First-principles data

GaIn7Al4N12 (P3m1) was studied in PET-OMat-S (machine-learned potential), where its shear modulus (Hill average) equals 70.18 GPa, its Young's modulus (Hill average) equals 180.4 GPa, its elastic constant C11 equals 246.3 GPa, its elastic constant C12 equals 88.99 GPa, its elastic constant C13 equals 73.73 GPa and its elastic constant C33 equals 298.2 GPa.
Within PBE, WTiCN (Cm) (remark: doubtful: it includes the strain energy of another functional's geometry) is found to have a formation energy of -0.7 eV/atom.
Within r2SCAN, Sn2PdLi (Fm-3m) is found to have a density of states within about 0.2 eV of the Fermi level of 0.436 states/eV per atom and a mean Fermi velocity of 8.269 10⁵ m/s.
Within MACE-MPA-0 (machine-learned potential), Al2CuAgS4 (I-4) is found to have an elastic constant C44 of 31.55 GPa, a Poisson's ratio (Hill average) of 0.348, a longitudinal speed of sound in a polycrystal of 5.165 km/s, a transverse speed of sound in a polycrystal of 2.495 km/s and an elastic Debye temperature of 306.4 K.
Within PET-MAD-S 1.6 (machine-learned potential), Zn6S5Se (P3m1) is found to have a volume of 20 Å³/atom.
Within PBEsol, PdSn4 (Ccce) is found to have a volume of 24 Å³/atom. Experimentally, it has a volume of 23.55 Å³/atom (diffraction).
Within LDA, ilmenite CdSnO3 (R-3) (+1.5% uniaxial strain along [0001]) is found to have a lattice constant a of 5.430 Å, a lattice constant c of 15.01 Å, a density of 7.257 g/cm³, a mean distance to the nearest neighbour of 2.079 Å, a shortest distance from Sn to its first shell of neighbours of 2.046 Å and a longest distance from Sn to its first shell of neighbours of 2.108 Å. In experiments on unstrained CdSnO3 (ilmenite, R-3), a = 5.453, c = 14.96 Å (298 K). In experiments on unstrained CdSnO3 (perovskite type, Pnma), the density is 7.615 g/cm³ (X-ray cell volume).
NbCrN2 (P-6m2) (on the lattice of NbVN2) was studied in PBE, where its mean distance to the nearest neighbour equals 2.128 Å and its mean distance from the Cr site to its 6 nearest neighbours equals 2.098 Å.